DFT results

formula  symmetry  system  method  result  experiment
LiMg  P4/mmm  on the lattice of LiBi  WC  density of states within about 0.2 eV of the Fermi level 0.432 states/eV per atom; mean Fermi velocity 9.382 10⁵ m/s  -
Zr11VO24  Pmm2  -  PBE  formation energy -3.28 eV/atom  -
InGa6YN8  P-42m  -  HSE06@PBE  theoretical band gap 2.20 eV  -
iron monoboride  Pnma  uniaxial strain ε = -1% along [001]  PBEsol  density of states within about 0.2 eV of the Fermi level 0.783 states/eV per atom; spin polarisation near the Fermi level -77.90 %; largest spin moment on one atom 1.157 μB; energy relative to the unstrained cell 0.998 meV/atom; uniaxial stress, positive in tension -4.362 GPa  unstrained FeB (Pnma): ordered moment 1.1 μB (for Fe, 4 K, magnetisation)
Ag5CdSn2  Pmm2  -  PET-MAD-S 1.6 (machine-learned potential)  volume 19.4 Å³/atom  -
TaN  P63/mmc  -  PBEsol  density of states within about 0.2 eV of the Fermi level 0.169 states/eV per atom; mean Fermi velocity 4.058 10⁵ m/s  -
Nb2CN  R-3m  -  PBEsol  density of states within about 0.4 eV of the Fermi level 0.323 states/eV per atom; energy relative to the P4/mmm order -26.90 meV/atom  -
trigonal Se  P3221  +2% biaxial strain in the (0001) plane, other dimensions held  PBE+D3(BJ)  energy relative to the unstrained cell 2.235 meV/atom; mean in-plane stress, positive in tension 0.763 GPa  -
In3GaP4  P-43m  -  PBEsol  theoretical band gap 0.77 eV  In0.75Ga0.25P (P63mc): band gap 1.6 eV (nanostructure, 10 K, photoluminescence assigned to band-to-band emission)
NaH2As3O9  P-1  (001) in-plane biaxial strain of -0.5%  r²SCAN+rVV10  theoretical band gap 3.39 eV  -
HfVO4  P21  -  PBEsol  magnetic moment 0.17 μB/atom  -
ordered Al0.5In0.5N  R-3m  uniaxial strain ε = +0.75% along [0001]  PET-OMat-S (machine-learned potential)  volume 10.8 Å³/atom  -